Computed values

According to SCAN, interstitial H in ThOs2SiC (Cmcm) has a H-induced change in net cell magnetic moment (one atom added) of 0.00 μ_B.
At the r2SCAN+rVV10 level, a Hᵢ center in In₄SbTe₃ (Pm-3m) shows a H-induced change in net cell magnetic moment (one atom added) of 0.00 μ_B.
At the r2SCAN level, the (112) surface of ZrTaIr2SnSb (P-4m2) shows an E_surf of 1.99 J/m^2.
At the r2SCAN+rVV10 level, the (101) surface of TlAsS3 (Immm) shows an E_surf of 0.23 J/m^2.
At the r2SCAN level, Zr2Ni2Sn (P4/mbm) shows a net magnetization of 0.00 μ_B/atom.
According to r2SCAN, Mn2Al3Si (P4mm) has a bulk modulus of 139 GPa.
According to r2SCAN+rVV10, Ca3GeTe4 (R3m) has a volume per atom of 31.5 Å³/atom.
At the PBEsol level, CoPt₂ (P6₃mc) shows a volume per atom of 13.8 Å³/atom.
At the r2SCAN+rVV10 level, Th3TeO8 (Cm) shows a volumetric mass density of 9.22 g cm⁻³, an energy relative to the most stable decomposition products of 80 meV atom⁻¹ and a cohesive energy of 7.09 eV per atom.
At the r2SCAN level, Mg₁₁CdP₄N₄ (Cm) shows a volume per atom of 14.7 Å³/atom.
At the r2SCAN level, the (010) surface of Pd5Tl3 (C2/c) shows a workfunction of 4.20 eV.
According to r2SCAN, the (111) face of WCo₂Zn (Fm-3m) has a workfunction of 4.76 eV.
According to r2SCAN, Ni₂Ir (Cmcm) has a G-modulus of 94 GPa and a tensile modulus of 250 GPa.
At the r2SCAN level, YAl₁₅N₁₆ (Pmm2) shows a volume per atom of 10.8 Å³/atom.
According to r2SCAN+rVV10, NaS₂ (P2/c) has a volumetric mass density of 1.96 g cm⁻³ and a cohesive energy of 3.01 eV per atom. In the lab, NaS2 (I-42d) shows a density of 2.08 g/cm³.
At the r2SCAN+rVV10 level, Sc2Te3 (P21/m) shows a volumetric mass density of 5.23 g cm⁻³, an energy relative to the most stable decomposition products of 28 meV atom⁻¹ and a cohesive energy of 4.60 eV per atom. Experiment gives Sc2Te3 (phase not stated) a density of 5.29 g/cm³ and a cohesive energy of 4.38 eV per atom (heats of formation).
At the r2SCAN level, ScGe (Pnma) shows a net magnetization of 0.00 μ_B/atom.
According to PBEsol, Ba₅Sc₂Nb₁₄O₂₃F₂ (I4/mmm) has a bulk modulus of 168 GPa.
At the r2SCAN level, the (100) surface of TaMo5HTe8 (P-1) shows an E_surf of 0.30 J/m^2.
According to r2SCAN+rVV10, rock-salt TmSb has a volume per atom of 28.1 Å³/atom. When it is measured, the volume is 29.65 Å³/atom (diffraction).
At the r2SCAN level, the (001) face of KSn₂I₄Br (Cmcm) shows an E_surf of 0.08 J/m^2.
According to HSE06, ZrTe₃O₈ (Ia-3) has a calculated bandgap energy of 5.08 eV.
At the r2SCAN+rVV10 level, the (0001) face of Ca₃LaSb₃ (R-3) shows a valence band maximum below the vacuum level of 4.15 eV.
According to r2SCAN, La₂OTe₂ (Pnma) has a weighted surface energy γ̄ (Wulff shape) of 0.39 J/m^2, a largest {hkl} Wulff area fraction of 35 %, an equilibrium crystal shape (ECS) flatness of 1.18, an elongation ratio of the Wulff shape of 1.6, a sphericity (Wulff construction) of 0.87 and a formation energy of a 5 nm nanoparticle of -2.428 eV per atom.